DFT results

According to r²SCAN+D3, D024 Pd3Ti (space group P63/mmc, hexagonal) has an atomic volume of 14.5 A^3/atom. When Pd3Ti (Pm-3m) is measured, the volume is 13.94 Å³/atom (diffraction).
At the HSE06+D3 level, wurtzite-stannite copper cadmium germanium sulfide shows an atomic volume of 19.3 A^3/atom. In experiments on it, the volume is 19.85 Å³/atom (diffraction).
At the vdW-DF2 level, thorium oxyselenide (space group P4/nmm, tetragonal) shows an atomic volume of 20.8 A^3/atom. When it is measured, the volume is 18.88 Å³/atom (100 K, diffraction).
At the MS2 level, uranium nitride (space group Fm-3m, cubic) shows an atomic volume of 13.9 A^3/atom. In experiments on it, the volume is 14.62 Å³/atom (diffraction).